According to vdW-DF2, cubic silicon diphosphate in #205 (remark: without LO-TO splitting) has a highest-frequency Γ mode without LO–TO splitting of 1261 cm^-1. Measurements on SiP2O7 (Pa-3) find a highest zone-centre phonon of 1234 cm⁻¹ (cubic, polycrystal, Ag mode, Raman spectroscopy). According to PBE+D3, B2 HfCo has an E_f of -0.39 eV atom⁻¹. Measurements on it find a formation enthalpy of -85.7 kJ/mol (by direct synthesis calorimetry).